Calculated properties

Compound & Space group & Case & Theory & Result & observed \\
\hline
Cd2F10O2Rb4W(121) slab & Pm, No. 6 & - & r²SCAN+rVV10 & specific surface energy 0.3 J/m² & - \\
F2Ga3O6Sb(0001) slab & P-31c, No. 163 & - & r²SCAN+rVV10 & semilocal ionization energy 10.65 eV; electron affinity (semilocal DFT) 7.37 eV & - \\
tetragonal AgInS2 & - & substitutional chlorine on the sulfur site (Cl_S) & derived from HSE06, and from a hydrogen-like model (on r²SCAN+rVV10's band mass), and from the study of a defect (r²SCAN+rVV10, against HSE06's band edges) & formation energy of the ionized donor at the CBM 1.45 eV & - \\
Ba3Lu(AsO4)3 & R3c & - & HSE06 & formation energy from the elements -2.4 eV atom⁻¹ & - \\
Pd3AuNb2Te12 & C2/m & - & r²SCAN+rVV10 & V/N 27 Å3/atom & - \\
Ni3SbSn2 & Cmcm, No. 63 & - & r2SCAN & G 60 GPa; E 155 GPa & - \\
Ga2Zr & Cmmm, No. 65 & - & r2SCAN & V/N 18 Å3/atom & volume = 17.69 Å³/atom (diffraction) \\
ordered MgTe0.25S0.75 & Pmn21, No. 31 & - & HSE06 & theoretical smallest direct band-gap energy Eg,dir 3.86 eV; theoretical E_gap with SO coupling 3.68 eV & - \\
CuO5Zr2 & P-1, No. 2 & - & r²SCAN+U+rVV10 & net spin moment 0.0 μB per atom & - \\
InAlAs2 & Pna21 & - & HSE06 & formation energy from the elements -0.5 eV atom⁻¹ & - \\
N2NiW & P63/mmc, No. 194 & O as a dilute alloying solute & r2SCAN & enthalpy of solution of O substituting for N -1.49 eV; solution energy of O on the N site at saturation 1.15 eV; relaxation volume of O on the N site 1.0 Å³ & - \\
Cu3Mn2O6Ta(100) slab & C2/m, No. 12 & - & r2SCAN & specific surface energy 0.7 J/m² & - \\